DFT results

| crystal | space group | case | functional | average volume per atom [Å³ per atom] | experimental value |
|---|---|---|---|---|---|
| Rh3Sb | Pmmn | - | r2SCAN | 15.2 | - |
| LaCo2Ge2 | I4/mmm | - | r2SCAN | 17.3 | - |
| LaIrSi | P213 | - | r2SCAN | 21.9 | volume 21.47 Å³/atom (diffraction) |
| ZnNi2O4 | I41/amd | - | r2SCAN | 9.8 | - |
| Pd2GaSe | P21/m | spin-restricted | r²SCAN+rVV10 | 17.0 | - |
| Ca2MnS3 | Pnma | - | r²SCAN+rVV10 | 21.3 | - |
| Pr2PdSi3 | P6/mmm | - | r2SCAN | 21.4 | - |
| HfIrCu | Cmcm | - | r2SCAN | 16.1 | - |
| Y2Te4O11 | C2/c | - | r²SCANh | 14.5 | - |
| SrIrIn4 | Pmma | - | r2SCAN | 24.2 | - |
| NbGa3 | I4/mmm | - | r2SCAN | 15.7 | volume 15.69 Å³/atom (diffraction) |
| BaCa2P2 | P-3m1 | - | r2SCAN | 30.9 | - |